## TlRbTe (Pnma)
PET-MAD-S 1.6 (machine-learned potential) results
Voigt–Reuss–Hill shear modulus: 5.35 GPa
E_Hill: 14.07 GPa
polycrystalline Poisson's ratio ν (Hill average): 0.314
polycrystalline longitudinal sound velocity: 1.903 km s⁻¹
polycrystalline transverse sound velocity: 0.991 km s⁻¹
Debye temperature from elastic wave velocities: 94.67 K

## IrVSi2 (Pmc21), -1% biaxial strain in the (001) plane
PBEsol results
mean density of states in a window of roughly ±0.2 eV centred on E_F: 0.517 states/eV per atom
ΔE vs. the undeformed cell: 2.370 meV per atom
average in-plane stress (σ_xx + σ_yy)/2 (tensile > 0): -2.666 GPa

## Sn3CaBa2O9 (P-3m1), on the lattice of Ba2CaTi3O9
SCAN results
calculated E_g^dir: 3.596 eV

## ZrTaNb2N4 (P3m1)
AM05 results
mean density of states in a window of roughly ±0.2 eV centred on E_F: 0.201 states/eV per atom

## PbCd2S3 (Cmmm)
WC results
mean atomic volume: 25 A^3/atom

## SnSi3 (R-3m)
r²SCAN results
mean atomic volume: 23 A^3/atom

## CuSO4 (F-43m)
PBE results
lowest zone-center optical phonon frequency (negative if imaginary): -134.1 1/cm

## SnGeSi2O8 (Imm2), -1% biaxial strain in the (001) plane
rigid-ion Morse (force field) results
mean atomic volume: 9 A^3/atom

## PtCdF6 (R-3)
PET-OMat-S (machine-learned potential) results
mean atomic volume: 15 A^3/atom
expt.: volume = 13.82 Å³/atom (diffraction)

## Ag7NaO4 (R-3m)
MACE-MPA-0 (machine-learned potential) results
mean atomic volume: 19 A^3/atom

## 2H-Au, +0.5% biaxial strain in the (11-20) plane
SevenNet-l3i5 (machine-learned potential) results
ΔE vs. the undeformed cell: 0.261 meV per atom
average in-plane stress (σ_xx + σ_yy)/2 (tensile > 0): 0.473 GPa

## SbAs7 (Pm), +1% biaxial strain in the (100) plane
PBE+D3(BJ) results
mean atomic volume: 22 A^3/atom

## AlNbHfC (P-3m1)
PET-MAD-S 1.6 (machine-learned potential) results
elastic stiffness c44: 130.6 GPa
polycrystalline Poisson's ratio ν (Hill average): 0.195
polycrystalline longitudinal sound velocity: 6.048 km s⁻¹
polycrystalline transverse sound velocity: 3.721 km s⁻¹
Debye temperature from elastic wave velocities: 491.2 K

## WMoO6 (Cmm2)
r²SCAN results
cell length a: 10.72 Å
lattice parameter b: 10.74 Å
cell length c: 3.912 Å
ρ: 5.540 g/cm³
mean nearest-neighbour distance: 1.774 Å
shortest Mo–neighbor distance in the first coordination shell: 1.726 Å

## ZrSnSe4 (P-3m1), +1.2% biaxial strain in the (0001) plane
PBE+D3(BJ) results
relative change in the (0001) interplanar spacing: -0.844 %

## Ge2SbGaTe5 (P3m1), +2.4% biaxial strain in the (0001) plane, other dimensions held
rev-vdW-DF2 results
mean nearest-neighbour distance: 2.961 Å
shortest Sb–neighbor distance in the first coordination shell: 3.028 Å
largest Sb–ligand distance in the first coordination shell: 3.217 Å